Crystal  Symmetry  Theory  Volume [Å³ per atom]  measured
Zr2InN  R-3m  PET-MAD-S 1.6 (machine-learned potential)  17.5  -
Hf2WTiO8  Immm  PBEsol  11.7  -
CaYO2Cl  C2/m  PBEsol  18.5  -
AgBi3Te4  I4/mmm  r²SCAN+D3(BJ)-ATM  31.4  -
Rh7Si  Pmm2  MACE-MPA-0 (machine-learned potential)  13.8  -
FePdNi4  C2/m  PBEsol  11.3  -
AgCu  P4/mmm  r2SCAN  14.4  -
Cs2NaLaBr2Cl4  I4/mmm  PBEsol  34.2  -
TaNb2Ru3GeSi2  Amm2  N12  14.8  -
BeCdSi2P4  Ama2  r2SCAN  19.2  -
Ni4Cu3Zn  I4/mmm  PET-OMat-S (machine-learned potential)  11.4  -
FeSi2  P42/mnm  PBEsol  14.4  FeSi2 (P4/mmm): volume = 12.88 Å³/atom (diffraction)